Simulation summary

Within r2SCANh, SrMg8Cd15S24 (P1) is found to have a ΔH_f of -1.2 eV atom⁻¹. Within r2SCAN+rVV10, Y6Sb5Te (C2/m) is found to have a ΔH_f of -1.5 eV atom⁻¹. Within r²SCAN, tetragonal LaNiSi3 (I4mm) is found to have a ΔH_f of -0.7 eV atom⁻¹. orthorhombic SrCaGe (Pnma) was studied in r²SCAN, where its ΔH_f equals -0.7 eV atom⁻¹. monoclinic Y8ZrTi3Sn4O28 (P2/m) was studied in r2SCANh, where its ΔH_f equals -3.3 eV atom⁻¹. tetragonal In2AsP (I-42d) was studied in HSE06+D3, where its ΔH_f equals -0.3 eV atom⁻¹. Within r2SCAN+rVV10, tetragonal Ag2MgSnTe4 (I-42m) is found to have a ΔH_f of -0.3 eV atom⁻¹. Ti6AlC4 (Pmma) was studied in r²SCAN, where its ΔH_f equals -0.9 eV atom⁻¹. tetragonal Tb2MgPt2 (P4/mbm) was studied in r²SCAN, where its ΔH_f equals -1.1 eV atom⁻¹. CuIn2AsTe2 (I-4m2) was studied in HSE, where its ΔH_f equals -0.4 eV atom⁻¹. hexagonal PrFeCo4 (P-6m2) was studied in r²SCAN, where its ΔH_f equals 0.0 eV atom⁻¹. monoclinic Ti8Si (C2/m) was studied in GGA-PBEsol, where its ΔH_f equals -0.2 eV atom⁻¹. triclinic Ti15VO24 (P1) was studied in r²SCAN, where its ΔH_f equals -3.1 eV atom⁻¹. Within r²SCAN, monoclinic YCrO4F (C2/m) is found to have a ΔH_f of -2.9 eV atom⁻¹. Within r2SCAN+rVV10, rhombohedral Cd2In2S5 (R3m) is found to have a ΔH_f of -0.7 eV atom⁻¹. half-Heusler TiIrSn was studied in r²SCAN, where its ΔH_f equals -0.7 eV atom⁻¹. rhombohedral KSmS2 (R-3m) was studied in r2SCAN+rVV10, where its ΔH_f equals -2.2 eV atom⁻¹. Within r²SCAN, trigonal Ti9C2O4 (P-3c1) is found to have a ΔH_f of -1.8 eV atom⁻¹. Within r2SCAN+rVV10, rhombohedral Ti2V2C3 (R-3m) is found to have a ΔH_f of -0.8 eV atom⁻¹. Within r²SCAN, Ag2CuAsSe4 (I-4) is found to have a ΔH_f of -0.1 eV atom⁻¹. orthorhombic Cu6SnGe (Pmm2) was studied in r²SCAN, where its ΔH_f equals 0.0 eV atom⁻¹. hexagonal GdPdIn (P-62m) was studied in r²SCAN, where its ΔH_f equals -0.9 eV atom⁻¹. Within r2SCAN0, triclinic Sr16SnSi7O32 (P1) is found to have a ΔH_f of -3.2 eV atom⁻¹. monoclinic Hg2W2O7 (P2/c) was studied in r²SCAN, where its ΔH_f equals -1.8 eV atom⁻¹. Within r²SCAN, hexagonal Zr2PtAl3 (P6_3/mmc) is found to have a ΔH_f of -0.9 eV atom⁻¹. Within r2SCANh, rhombohedral Sc16W15MoN48 (R3) is found to have a ΔH_f of -1.1 eV atom⁻¹. AgInS2 (P3m1) was studied in r²SCAN, where its ΔH_f equals -0.5 eV atom⁻¹. Within HSE06+D3, monoclinic copper germanium sulfide (Cc) is found to have a ΔH_f of -0.4 eV atom⁻¹. Experiment gives it a formation enthalpy of -214 kJ/mol (by electromotive force measurements). orthorhombic PaMnSi2 (Pnma) was studied in r²SCAN, where its ΔH_f equals -0.5 eV atom⁻¹. TiTa14W (Cmmm) was studied in GGA-PBEsol, where its ΔH_f equals 0.0 eV atom⁻¹. orthorhombic SrAg2In5 (Immm) was studied in r²SCAN, where its ΔH_f equals -0.3 eV atom⁻¹. Within r²SCAN, orthorhombic Cu2CdIn2Se5 (C222_1) is found to have a ΔH_f of -0.6 eV atom⁻¹.